Within r²SCAN+U linear response, LiMnO6P (#84) (transition: Néel) is found to have a T_N^MFA (linear response) of 99 K, a linear-response Curie–Weiss temperature Θ_CW of -61 K, an energy width of the spin-wave dispersion from a linear-response (LR) calculation of 21 meV and a spin-wave velocity v_sw from linear-response theory of 8.1 km/s.

Within r²SCAN+U, ZrMnRbF7 (#63) is found to have an average volume per atom of 15.2 Å³ per atom. As measured, ZrMnRbF7 (P21/m) has a volume of 15.07 Å³/atom (293 K, diffraction).

Within r2SCAN, PtRhEr2 (#123) (remark: 4f moments left out) is found to have a magnetization M of 0.00 Bohr magnetons per atom.

Within r²SCAN+rVV10, Cr3GeN (#113) is found to have a magnetization M of 0.00 Bohr magnetons per atom.

Within r²SCAN+rVV10, Nb4Zr (#129) is found to have a theoretical density of 8.15 g/cm³, an atomization energy per atom of 6.58 eV atom⁻¹ and a total density of states (TDOS) at E_F of 1.398 per eV per atom.

Tl2GeBr4Cl2 (#44) was studied in rev-vdW-DF2, where its magnetization M equals 0.00 Bohr magnetons per atom.

SrKSb (#194) was studied in optB86b-vdW, where its theoretical density equals 4.01 g/cm³ and its formation energy ΔE_cp relative to the most competing phases equals -53 meV/atom.

Within PBE, Sm2Sr5O8 (#164) (compare: mixture) (remark: 4f levels left out) is found to have an equilibrium volume V_0 (GGA-PBE) of 18.45 Å³ per atom and a GGA-PBE formation energy E_form of -2.875 eV atom⁻¹.

Bi3Zn2Na3 (#63) was studied in LDA, where its magnetization M equals 0.00 Bohr magnetons per atom.

Within G0W0 with the Wannier-Mott model (from r²SCAN), GaLuN2 (#156) is found to have a lowest direct exciton energy (G0W0+BSE) of 2.90 eV.

Cs2SiF6 (cesium silicofluoride) (#164) was studied in r²SCAN0, where its magnetization M equals 0.00 Bohr magnetons per atom.

GdCsSe2 (#166) was studied in r²SCAN+rVV10, where its average volume per atom equals 32.6 Å³ per atom.

Within HSE06, ZnTiN2 (zinc titanium nitride) (#141) is found to have a computed direct band gap of 1.52 eV.

Ba2NdZn6 (Imma) was studied in r2SCAN, where its ΔH_f equals -0.26 eV atom⁻¹.

Within r2SCAN, VMgO3 (#62) is found to have a ΔH_f of -2.74 eV atom⁻¹.

Within r2SCAN, MnZnS2 (#33) is found to have a ΔH_f of -1.04 eV atom⁻¹.

Sr2PI2 (#12) was studied in HSE06, where its computed direct band gap equals 1.78 eV.

AgCs2IBr2 (#62) was studied in HSEsol, where its ΔH_f equals -1.42 eV atom⁻¹.

V2TaCrO6 (#146) (transition: Néel) was studied in r²SCAN+U fit to orders, Monte Carlo, where its T_N from exchange constants fitted to spin-configuration energies equals 319 K.

EuTlI3 (#63) was studied in PBE, where its theoretical density equals 5.56 g/cm³, its formation energy ΔE_cp relative to the most competing phases equals 11 meV/atom and its atomization energy per atom equals 2.82 eV atom⁻¹.

MnZnN2 (#122) was studied in r2SCAN, where its ΔH_f equals -0.23 eV atom⁻¹.

Within r²SCAN+U, Li2NiFe3F12 (P321) is found to have a ΔH_f of -2.70 eV atom⁻¹.

MoCr3Se6 (#148) was studied in r2SCAN, where its ΔH_f equals -0.73 eV atom⁻¹.

Al2Ni2La (#164) was studied in r2SCAN, where its average volume per atom equals 19.0 Å³ per atom.

V3Li4O8 (#166) was studied in r²SCAN+U, where its ΔH_f equals -2.38 eV atom⁻¹.

FeMnSc2C2 (#111) was studied in r2SCAN, where its ΔH_f equals -0.35 eV atom⁻¹.

Within r2SCAN, ScMo2Fe6Ga4 (Immm) is found to have a largest atom-resolved magnetic moment of 2.69 Bohr magnetons, a volume magnetization μ_0M of 0.00 T, an absolute spin polarisation at the Fermi level of 0.0 % and a FM stabilisation energy against the most favourable competing order of -56.5 meV per magnetic atom.

Fe5Ag4O10 (#2) was studied in r²SCAN+U (remark: the magnetic order is undecided), where its magnetization M equals 0.25 Bohr magnetons per atom.

Bi3GaCs6 (#11) was studied in r²SCAN+rVV10, where its ΔH_f equals -0.56 eV atom⁻¹.

Within r2SCAN, KNaRe2O8 (I-4) is found to have a magnetization M of 0.00 Bohr magnetons per atom.

Within r2SCAN, LaBaAgTe3 (#63) is found to have an average volume per atom of 35.0 Å³ per atom.

TiLuRbO4 (#129) was studied in HSE06, where its computed direct band gap equals 3.75 eV, its theoretical density equals 6.24 g/cm³ and its formation energy ΔE_cp relative to the most competing phases equals 40 meV/atom.